Calculated properties

formula	symmetry	case	method	remark	result	experiment
WSi7C8	Pm	N substituting for C (site 2 of 8), 1 in 16	r²SCAN+SOC	doubtful: it includes the strain energy of another functional's geometry	ΔE_sub -0.34 eV	-
orthorhombic CoVSi (001) surface	Pnma, No. 62	6.8 Å thick film	BLYP	-	density of electronic states g(E) within roughly 0.2 eV on either side of the Fermi level 1.213 states/eV per atom	-
Ca5MgS6	C2/m	(010) surface, 5.9 Å film	GGA-PBEsol	-	ionization potential (IP) 3.97 eV	-
SnGeSe2	P21/m	sheet, 2 layers	HISS	-	calculated minimum direct band gap 1.952 eV	-
Sr3InCrO6	R-3c	-	r²SCAN+rVV10	not the ground state	largest single-site spin moment (m_max) 2.535 μ_B	-
orthorhombic TiZr₂HfN₂	Amm2, No. 38	C incorporated on the N sublattice (C_N) (next to 2 Hf, 2 Ti and 2 Zr), substituted fraction x = 1/8	GGA-PBEsol	-	ΔE_sub 2.07 eV	-
monoclinic MoTa₂Zr₂C₅	Cm, No. 8	Sn incorporated on the Ta sublattice (Sn_Ta) (site 1 of 2), substituted fraction x = 1/6	r²SCAN	-	ΔE_sub 5.63 eV	-
orthorhombic Al₅NiCo₂Ru₂	Amm2, No. 38	-	MACE-MPA-0 (machine-learned potential)	without LO-TO splitting	top zone-centre optical mode 369 1/cm	-
tetragonal RhLaGeO (100) surface	P4/nmm, No. 129	4.1 Å thick film	MACE-MPA-0 (machine-learned potential)	-	surface energy σ 1.09 J/m²	-
orthorhombic Mo₄NbTi (010) surface	Cmmm, No. 65	14.3 Å thick film	r²SCAN	-	WF 3.88 eV	-
HfZrTiSe6	Cm	-	r²SCAN+D3(BJ)	-	V/N 24.2 Å3/atom	-
BaAgBi	P-6m2	(11-20) surface, 12.2 Å film	GGA-PBEsol	-	WF 3.31 eV	-
Fe4CoNi11	P4/mmm	-	HSE06	-	density of electronic states g(E) within roughly 0.4 eV on either side of the Fermi level 0.199 states/eV per atom; spin polarisation near the Fermi level -12.59 %; largest single-site spin moment (m_max) 3.488 μ_B	-
rhombohedral CrRbSe₂	R3̄m, No. 166	-	mBEEF	-	magnetic moment 0.75 μB/atom	-
monoclinic SnSe (tin monoselenide)	P2₁/m, No. 11	nanosheet, 4-layer	HSE06	doubtful: the cells may differ in a second way, such as a distortion that only some of them made, so their differences needn't come from the stated change	ionization potential (IP) 4.43 eV	SnSe (orthorhombic (GeS-type, Pnma)): ionisation energy 4.92 eV ((100) face, XPS secondary cut-off)
tetragonal Cu₂NbZr₃	P4/mmm, No. 123	W incorporated on the Nb sublattice (W_Nb), substituted fraction x = 1/4	r²SCAN	-	density of electronic states g(E) within roughly 0.4 eV on either side of the Fermi level 1.083 states/eV per atom	-
tetragonal Co₅V₄	I4/mmm, No. 139	-	r²SCAN	-	lattice parameter a 7.631 Å; c-axis lattice parameter 3.489 Å; calculated density 8.147 g cm⁻³; mean nearest-neighbour (NN) spacing 2.412 Å; shortest nearest-neighbor distance 2.396 Å	-
hexagonal RuMoGe (112̄0) surface	P6̄m2, No. 187	8.4 Å thick film	HSE06	-	WF 4.53 eV	-
tetragonal CdAg₂SiTe₄ (100) surface	I4̄2m, No. 121	15.7 Å thick film	GGA-PBEsol	-	calculated band gap 0.80 eV	-
tetragonal ordered Mg₀.₅Zn₀.₅La₂	P4/mmm, No. 123	neutral antisite Mg on the Zn sublattice (Mg_Zn), supercell size: 24 atoms	OFR2	-	density of electronic states g(E) within roughly 0.4 eV on either side of the Fermi level 1.242 states/eV per atom	-
orthorhombic PdTiP (001) surface	Pnma, No. 62	10.9 Å thick film	MS-B86bl	-	density of electronic states g(E) within roughly 0.2 eV on either side of the Fermi level 0.815 states/eV per atom	-
RuCo3NiAg3	P1	-	r²SCAN	doubtful	V/N 13.8 Å3/atom	-
tetragonal Ni₂TbB₂C (100) surface	I4/mmm, No. 139	3.5 Å thick film	HSE06	-	calculated band gap 0.00 eV	-
hexagonal Pt₃Fe (101̄0) surface	P6₃/mmc, No. 194	9.5 Å thick film	r²SCAN	-	WF 5.32 eV	-